Task: estimate the hybrid DFT (HSE06) result for Pb substituting for Al (site 1 of 6) in trigonal intermetallic RuCu3Al6 (space group P3m1) (1 in every 18 substituted).
Answer: density of states within about 0.4 eV of the Fermi level 0.176 states/eV per atom

Task: estimate the DFT (r2SCAN) result for a slab model of the (001) surface of magnesium tantalum germanide MgTaGe (thickness ≈ 14 Å, indices referred to the ordered cell, In substituted for the outermost Mg).
Answer: density of states within about 0.2 eV of the Fermi level 0.551 states/eV per atom

Q: What does DFT (PBEsol) give for the (10-10) facet of hexagonal tantalum chromium germanide TaCrGe (space group P-62m) (17.4 Å slab)?
A: The mean distance to the nearest neighbour is 2.489 Å, the distance between the film's outermost nuclei is 15.95 Å and the shortest distance between two atoms is 2.355 Å.

Task: estimate the DFT (PBEsol) result for Lu substituting for La in LaYIrZn (space group F-43m) (1 in 8).
Answer: density of states within about 0.4 eV of the Fermi level 0.591 states/eV per atom

Q: What does DFT (r2SCAN) give for orthorhombic intermetallic MnFe14Zn (space group Cmmm) (remark: doubtful: the cell may not be fully relaxed)?
A: The lattice constant a is 5.770 Å, the lattice constant b is 8.087 Å and the lattice constant c is 8.068 Å.

Task: estimate the DFT (PBEsol) result for rhombohedral intermetallic Fe2PtNi5 (space group R3m).
Answer: formation energy 0.0 eV per atom

Task: estimate the r²SCAN+rVV10 result for a neutral Ga antisite on the Bi site in rhombohedral bismuth gallium tin telluride BiGaSnTe (space group R3m) (28 atoms per supercell, pure elements as reference) (remark: doubtful: it includes the strain energy of another functional's geometry).
Answer: formation energy 0.6 eV

Task: estimate the DFT (r2SCAN) result for Ga substituting for Ge (next to 2 Ge, 4 Hf and 3 Zr) in HfZrGe2 (space group Pmc21) (1 in 16).
Answer: substitution energy 0.0 eV

Task: estimate the r²SCAN+rVV10 result for monoclinic Bi2PbTeSe3 (space group P2/m).
Answer: volume 31 Å³ per atom

Task: estimate the OFR2 result for Ru2Sn3Pb (space group Fmm2).
Answer: theoretical band gap 0.0 eV

Task: estimate the hybrid DFT (HSE06) result for Cl substituting for F (site 1 of 3) in NiBiF5 (space group C2/c) (1 in 20) (remark: not the ground state).
Answer: substitution energy 2.3 eV

Q: What does DFT (PBEsol) give for monoclinic dibarium germanate (space group P2_1/m)?
A: The volume is 18 Å³ per atom.

Q: What does DFT (r2SCAN) give for the (110) facet of tetragonal intermetallic Mg5Zn (space group P4/mmm) (6.7 Å slab)?
A: The density of states within about 0.2 eV of the Fermi level is 0.472 states/eV per atom.

Q: What does MACE-MPA-0 (machine-learned potential) give for Sr substituting for La in orthorhombic intermetallic La2Ag3CuAl4 (space group C222) (1 in every 6 substituted)?
A: The substitution energy is 0.6 eV.

Q: What does DFT (PBEsol) give for Ga substituting for Sn (5-fold site) in orthorhombic intermetallic Ba2Pd4Sn3Bi (space group C222) (1 in every 9 substituted)?
A: The lattice constant a is 6.766 Å, the lattice constant b is 6.808 Å, the lattice constant c is 10.42 Å, the mean distance from the doped site to its 5 nearest neighbours is 2.509 Å and the change in volume per atom is -1.210 %.

Q: What does GFN1-xTB (tight binding) give for WZ indium(III) arsenide?
A: The elastic constant C44 is 11.06 GPa, the Poisson's ratio (Hill average) is 0.382, the longitudinal speed of sound in a polycrystal is 3.568 km/s, the transverse speed of sound in a polycrystal is 1.559 km/s and the elastic Debye temperature is 172.4 K.
Experimentally, InAs (F-43m) has a Poisson's ratio of 0.282 (isotropic average of measured elastic constants), a longitudinal speed of sound of 4.2 km/s, a transverse speed of sound of 2.35 km/s and a Debye temperature of 249 K (bulk value).

Q: What does DFT (PBEsol) give for a neutral Ag antisite on the Mg site in tetragonal intermetallic MgAg5Zn2 (space group I4/mcm) (32 atoms per supercell, pure elements as reference) (remark: doubtful)?
A: The formation energy is 0.6 eV.

Q: What does HISS give for the (100) surface of MgZn3O4 (space group I4/mmm) (4.3 Å film)?
A: The theoretical smallest direct gap is 4.291 eV.
Experimentally, Mg0.25Zn0.75O (alloy, wurtzite, P63mc) has a band gap of 3.8 eV (film, 300 K, optical absorption).

Task: estimate the DFT (r2SCAN) result for a neutral missing O atom (site 2 of 3) in monoclinic calcium bismuth oxide CaBiO3 (space group C2/c) (40 atoms per supercell, pure elements as reference).
Answer: formation energy 1.8 eV

Q: What does DFT (PBEsol) give for a neutral missing O atom (5-fold site) in monoclinic potassium lithium magnesium oxide KLiMgO2 (space group C2/m) (30 atoms per supercell, pure elements as reference)?
A: The formation energy is 6.3 eV.

Task: estimate the PET-OMat-S (machine-learned potential) result for tetragonal zirconium titanium niobium antimonide Zr3TiNb2Sb2 (space group I4mm).
Answer: volume 21 Å³ per atom

Task: estimate the rMS-RPBEl result for tetragonal neodymium ditelluride (space group P4/nmm).
Answer: net magnetic moment 1.1 μB per atom

Task: estimate the hybrid DFT (HSE06) result for orthorhombic ordered InP0.5As0.5 (space group Pmc2_1).
Answer: theoretical band gap 0.9 eV

Q: What does PBEsol+DMFT give for trigonal vanadium tin germanide VSnGe (space group P3_212)?
A: The largest lasting moment of a d shell in the paramagnet is 0.552 μB, the largest instantaneous moment of a d shell is 2.060 μB and the mass enhancement of the quasiparticles is 1.512.

Q: What does DFT (r2SCAN) give for a neutral Hg vacancy in Na2HgBr4 (space group Cmmm) (28-atom cell, from the pure elements)?
A: The formation energy is 3.5 eV.

Task: estimate the hybrid DFT (HSE06) result for cubic intermetallic Sc2AgGa (space group Fm-3m).
Answer: density of states within about 0.4 eV of the Fermi level 0.479 states/eV per atom

Q: What does PET-OMat-S (machine-learned potential) give for triclinic Pt8Sr2Sb5P7 (space group P1)?
A: The formation energy is -0.7 eV per atom.

Task: estimate the DFT (r2SCAN) result for the (10-11) facet of rhombohedral intermetallic RuCo6 (space group R-3) (4.1 Å slab).
Answer: mean distance to the nearest neighbour 2.358 Å, distance between the film's outermost nuclei 3.187 Å and shortest distance between two atoms 2.319 Å

Task: estimate the r²SCAN+rVV10 result for WV3Se8 (space group Cm) (remark: doubtful: it includes the strain energy of another functional's geometry).
Answer: formation energy -0.8 eV per atom

Q: What does HISS give for the (010) facet of orthorhombic ordered Cs0.5K0.5C (space group Pnma) (14.6 Å slab)?
A: The theoretical band gap is 3.9 eV.

Task: estimate the DFT (r2SCAN) result for the (010) facet of orthorhombic intermetallic SrMgSn (space group Pnma) (9.7 Å slab).
Answer: ionization potential 3.2 eV

Task: estimate the hybrid DFT (HSE06) result for rhombohedral rubidium iridium telluride RbIrTe2 (space group R-3m).
Answer: theoretical band gap 1.5 eV